First-principles data

1. La2Y2Ge2O (I4/mmm), (100) surface, 6.8 Å film: HSE06 computed band-gap energy 0.00 eV
2. ordered InP0.4Sb0.6, slab cut parallel to the (010) plane, about 9 Å thick (on the ordered crystal's own axes), with Al for the outermost In: HSE06 computed band-gap energy 0.00 eV
3. (100) Th2Pd2In surface (P4/mbm, no. 127), 3.9 Å film: HSE06 computed band-gap energy 0.00 eV
4. Pb2TiSnO6 (I4mm): PBEsol computed band-gap energy 2.43 eV
5. Mg2LaSnGe, slab cut parallel to the (100) plane, about 9 Å thick, with In for the outermost Mg: HSE06 computed band-gap energy 0.00 eV
6. (11-20) RbKZn2P2 surface (P-3m1, no. 164), 4.0 Å film: HSE12 computed band-gap energy 2.23 eV
7. niobium disulfide (NbS2) (P-6m2, no. 187), two-dimensional structure, 3 layers: HSEsol computed band-gap energy 0.00 eV [measured: bulk NbS2 (P63/mmc): band gap = 0 eV (a metal, no gap)]
8. (10-10) Sc3GaO surface (P63/mmc, no. 194), 10.5 Å film: HSEsol computed band-gap energy 0.00 eV